| Compound | Space group | Case | Method | Remark | Computed band gap [eV] | observed |
|---|---|---|---|---|---|---|
| SrAl₂HfO₆ | P4/mmm | - | HSE06 | - | 3.61 | - |
| SrSnO₃ | Imma | -3% biaxial strain in the (001) plane | HSE06@PBE | - | 3.72 | SrSnO3 (Pnma): optical gap 3.88 eV (298 K, direct allowed transition, undoped, UV-visible absorption) |
| Cs₂ClBr | P4/mmm | +1.5% biaxial strain in the (001) plane | PBEsol | - | 4.55 | - |
| NaH | Fm-3m | - | HSE06 | - | 4.87 | - |
| GaAlPAs | R3m | - | GW (G₀W₀@PBE) | - | 1.84 | - |
| AuNiO₂ | P-4m2 | - | PBEsol | - | 0.00 | - |
| ScInN₂ | P3m1 | - | PBE0 | - | 2.95 | - |
| AuNi₂ | I4/mmm | no spin | PBE | - | 0.00 | - |
| HfSi | Cmmm | on the lattice of TiSi | AM05 | - | 0.00 | - |
| rocksalt HgS | Fm-3m | - | r2SCAN+D3(BJ) | - | 0.00 | HgS (phase not stated): band gap 2.0 eV (pigment vermilion) |
| Al₃GaO₆ | R3 | - | PBE0@PBE | - | 7.39 | Al3GaO6 (alloy, R-3c): band gap 7.88 eV (film, XPS energy-loss onset) |
| chalcopyrite CuInSe₂ | - | -0.75% biaxial strain in the (001) plane | HSE06 | - | 0.72 | unstrained CuInSe2 (chalcopyrite, I-42d): band gap 0.99 eV |
| Hf₂Si₃Ge₅ | I-4m2 | - | PBEsol | - | 0.00 | - |
| Al₃InN₄ | Amm2 | Imm2 order | HSE06 | - | 3.17 | - |
| Y₃Sc₄GaN₈ | Pmmm | +2% uniaxial strain along [100] | AM05 | doubtful: the gap is so narrow that the bands may be crossed or inverted | 0.05 | - |
| Sc₂In₂AlN₅ | Cm | - | HSEsol | - | 3.05 | - |